First-principles data

compound  space group  system  method  remark  volume per atom [Å3/atom]  experiment
BaGe7P12  R-3, No. 148  +2% isotropic strain within the (0001) plane  DFT (r2SCAN)  -  22  -
KLa5S8  I-4, No. 82  -  DFT (r2SCAN)  -  24  -
Mg2CaBN3  P63/mmc  -  DFT (r2SCAN)  -  14  -
BiAgRb2Br6  Fm-3m, No. 225  [111] axis strained uniaxially by -1%  DFT-PBEsol  -  35  -
ordered Hf0.5Ti1.5N  P4mm, No. 99  -  DFT-PBEsol  -  13  -
CH4N2Te  Pnma, No. 62  -  HSE06+D3  -  14  -
Ti4MgCaO8  Amm2, No. 38  -  GFN1-xTB (tight binding)  -  8  -
TiHf2Se6  C2/m, No. 12  [010] axis strained uniaxially by -0.5%  r²SCAN+D3(BJ)  -  24  -
GaAlBi2  Cm  -  MACE-MPA-0 (machine-learned potential)  -  33  -
Ge6SSe4Te  Cm, No. 8  -  DFT-PBEsol  -  22  -
C20H10N4S2  P-1, No. 2  external pressure of 2 GPa  HSE06+D3(BJ)  doubtful: the cell isn't fully relaxed  10  -
HfZr2CrC4  P-1  P-1 order  DFT (r2SCAN)  -  12  -
MgRbAs  P4/nmm, No. 129  -  PBEsol+D3(BJ)  -  27  -
Pd2NdGe2  I4/mmm, No. 139  -  hybrid DFT (HSE06)  -  19  -
C8H12O4  P-1  at 2 GPa  HSE06+D3(BJ)  -  7  C8H12O4 (P-1) at ambient pressure: volume = 8.54 Å³/atom (298 K, diffraction)
Ge2HgS2Te  P-3m1, No. 164  external pressure of 1.5 GPa  DFT-PBEsol  -  21  -
Ga2Co  Fddd, No. 70  -  MACE-MPA-0 (machine-learned potential)  -  14  -
ZnSnPb2Se4  P4/mmm, No. 123  -  DFT (r2SCAN)  -  27  -
B6NAs5  Pmm2, No. 25  -  DFT (r2SCAN)  -  12  -
ordered TlCuS0.5Te0.5  Amm2, No. 38  -  DFT-PBEsol  -  26  -
Ni2Pd3CoFe2  R3m, No. 160  external pressure of 1.5 GPa  DFT-PBEsol  -  12  -
cubic perovskite BaNbO3  Pm-3m  at 12 GPa  vdW-DF3-opt2  -  13  BaNbO3 (Pm-3m) at ambient pressure: volume = 13.18 Å³/atom (diffraction)
C10H12Br2CuN4O2  P-1, No. 2  external pressure of 1 GPa  rVV10  -  10  C10H12Br2CuN4O2 (P-1) at ambient pressure: volume = 10.84 Å³/atom (123 K, diffraction)
YTi3N4  P63/mmc  -  r²SCAN+SOC  -  11  -